1. SrAl4 (I4/mmm), (100) surface, 6.7 Å film: RPBE work function φ 3.80 eV [observed: SrAl4 (body-centred tetragonal, I4/mmm): work function = 3.05 eV (film, (001) face, UPS secondary electron cutoff)]
2. Co3Al4 (Cm), (010) surface plane, 6.8-Å-thick slab: PBEsol electronic DOS in a window of about ±0.2 eV centered on the Fermi energy 1.080 states/eV per atom
3. Sr3CdIrO6 (R-3c), Ga_Ir center, 1 out of 4: LDA lattice constant a 9.443 Å, c lattice constant 11.48 Å, average of the 6 shortest interatomic distances from the doping site 2.014 Å, ΔV_atom/V_atom -0.118 %
4. galaxite (MnAl2O4), V_Al^{0} center, 28-atom host supercell, chemical potentials taken from the elemental phases: RPBE (remark: doubtful: it includes the strain energy of another functional's geometry) formation energy 6.71 eV
5. NbS2 (P63/mmc), Bi substituting for Nb, 1 in 8: PBE (remark: doubtful: the cells may differ in a second way, such as a distortion that only some of them made, so their differences needn't come from the stated change) electronic DOS in a window of about ±0.4 eV centered on the Fermi energy 0.541 states/eV per atom
6. Ga2AlP3 (I-4m2), (100) surface plane, 7.7-Å-thick slab: PBE+D3 theoretical minimum direct energy gap 1.825 eV
7. GeSi2N4 (Pm), C_N center (site 5 of 8), 1 out of 16: vdW-DF-C09 total magnetization of the cell 1 μ_B, maximum site-projected spin moment 0.701 μ_B
8. Sb, (0001)-oriented slab, ≈11-Å-thick layer: PBE+D3(BJ) theoretical bandgap energy 0.00 eV
9. HfNb3N4 (Imm2), (100) surface plane, 6.0-Å-thick slab: r²SCAN electronic DOS in a window of about ±0.2 eV centered on the Fermi energy 0.487 states/eV per atom
10. RbNaTa4O12 (F-43m): MACE-MPA-0 (machine-learned potential) (remark: doubtful: the cell and its end members may not have kept one structure) ΔH_mix relative to RbTa2O6 (Fd-3m) and NaTa2O6 (Fd-3m) 2.897 meV/atom
11. ordered BaZr0.5Ti0.5O3 (P4/mmm): PBEsol volume per atom 13.5 A^3/atom
12. cristobalite SiO2 (P41212), (001) surface plane, 8.7-Å-thick slab: HSE06@PBE conduction band minimum below the vacuum level 4.02 eV [observed: SiO2 (amorphous): electron affinity = 0.9 eV (298 K)]
13. Ba2CaMoO6 (I4/m): r²SCAN lattice constant a 5.917 Å, c lattice constant 8.429 Å [observed: a = 5.901, c = 8.393 Å (tetragonal tilted double perovskite (a0a0c-), 10 K, TOF neutron powder diffraction)]
14. antifluorite Na2Se (Fm-3m), (110) surface plane, 19.3-Å-thick slab: LDA (remark: doubtful: the cell isn't fully relaxed) conduction band minimum below the vacuum level 2.92 eV
15. Al2Cu, (100)-oriented slab, thickness of about 13 Å, with substitution of the outermost Cu by Ru: PBE theoretical bandgap energy 0.00 eV
16. LaY3Al4O12 (Im-3m): PBE theoretical bandgap energy 3.00 eV
17. Na3Y3Se5S (Cm): PBEsol v_L (polycrystal) 4.261 km s⁻¹, S-wave velocity of the polycrystalline material 2.509 km s⁻¹, θ_D from elastic constants 285.3 K
18. NiAl2 (Immm), (001) surface plane, 12.0-Å-thick slab: PBE work function φ 4.12 eV
19. Ga2AlSb3 (P3m1), Si substituting for Al, 1 in 4: PBE lattice constant a 4.422 Å, c lattice constant 10.72 Å, average of the 4 shortest interatomic distances from the doping site 2.677 Å, ΔV_atom/V_atom 0.577 %
20. ordered W0.5Mo0.5Si2 (Cmmm): r²SCAN volume per atom 13.4 A^3/atom
21. LuNi2 Laves phase, Sc_Lu center, 25% Sc doping: PBE electronic DOS in a window of about ±0.4 eV centered on the Fermi energy 0.769 states/eV per atom
22. HfSnSiGeO8 (I-4): r²SCAN enthalpy of formation -2.59 eV per atom
23. BaAl4 (I4/mmm), at a (001) biaxial strain of +1.5%: LDA lattice constant a 4.544 Å, c lattice constant 11.03 Å [observed: unstrained BaAl4 (body-centred tetragonal BaAl4 type, I4/mmm): a = 4.566, c = 11.278 Å]
24. NbWO4 (Cmmm), (100) surface, 10.5 Å film: r²SCAN mean distance to the closest neighbouring atom 1.958 Å, distance between the top and bottom atomic planes of the slab 9.867 Å, minimum nearest-neighbour distance 1.829 Å